{"compound": "ZrZnCoAl", "space_group": "F-43m", "method": "HISS", "V/N [A^3/atom]": 14.5}
{"compound": "Zn₃CdSeTe₃", "space_group": "Amm2", "system": "-0.5% biaxial strain in the (010) plane", "method": "PBEsol", "remark": "doubtful", "average ε∞": 8.787, "long-wavelength refractive index n∞ averaged over polarisation directions": 2.964}
{"compound": "Ba₄GeP", "space_group": "P4/mmm", "method": "PET-MAD-S 1.6 (machine-learned potential)", "formation energy from the elements [eV/atom]": -0.85}
{"compound": "magnesium telluride", "space_group": "R3̄m", "system": "+1% uniaxial strain along [11-20]", "measured": "unstrained MgTe (P63mc): volume 33.00 Å³/atom (diffraction)", "method": "r2SCAN+rVV10", "V/N [A^3/atom]": 33.2}